Computed values

According to TPSSh, MnGe3SSe3 in Cm (remark: not the ground state) has a highest spin magnetic moment among all atomic sites of 4.370 Bohr magnetons.

At the r2SCAN+rVV10 level, C4H24Cl2N8NiO8Te4 in P-1 shows a highest spin magnetic moment among all atomic sites of 1.080 Bohr magnetons.

According to HSEsol, ZnMnIn2F6 in Fm-3m (-3% uniaxial strain along [110]) has a highest spin magnetic moment among all atomic sites of 4.428 Bohr magnetons.

At the DFT (r2SCAN) level, RuTiHf2O8 in C2/m shows a highest spin magnetic moment among all atomic sites of 1.541 Bohr magnetons.

At the DFT-PBEsol level, α-TeVO4 shows a highest spin magnetic moment among all atomic sites of 0.984 Bohr magnetons.

According to hybrid DFT (HSE06), pyrochlore Ru2Y2O7 (-3% biaxial strain in the (001) plane, other dimensions held) (remark: doubtful: the run may have ended in a false, metastable or unconverged electronic or spin state) has a highest spin magnetic moment among all atomic sites of 0.070 Bohr magnetons. In the lab, unstrained Ru2Y2O7 (Fd-3m) shows an ordered moment of 1.36 μB (for Ru, roughly, by neutron scattering).

According to BEEF-vdW, GdSH in P4/nmm (at 2 GPa) has a highest spin magnetic moment among all atomic sites of 6.758 Bohr magnetons.

At the DFT-PBEsol level, Hf8CoPd3 in P4/mmm (remark: doubtful) shows a highest spin magnetic moment among all atomic sites of 0.395 Bohr magnetons.

At the DFT (r2SCAN) level, α-NiMoO4 in C2/m (+2.4% biaxial strain in the (100) plane) shows a highest spin magnetic moment among all atomic sites of 1.669 Bohr magnetons, a total energy per atom referenced to zero strain of 9.456 meV per atom and a mean in-plane stress (negative in compression) of 5.082 GPa. In experiments on unstrained NiMoO4 (C2/m), the ordered moment is 1.45 μB (for Ni, 1.5 K, neutron powder diffraction).

According to DFT-PBEsol, PtCo2 in Cmcm (spins up-up-down-down) has a highest spin magnetic moment among all atomic sites of 1.539 Bohr magnetons, an E − E(parallel-spin start) of 166.5 meV per Co atom and an electronic density of states near the Fermi level (within about 0.4 eV) of 1.569 states/eV per atom.

According to TASK, MnN2O2 in P-3m1 has a highest spin magnetic moment among all atomic sites of 3.265 Bohr magnetons.

According to HSEsol, AlMnBi2O6 in P4/mmm has a highest spin magnetic moment among all atomic sites of 3.780 Bohr magnetons.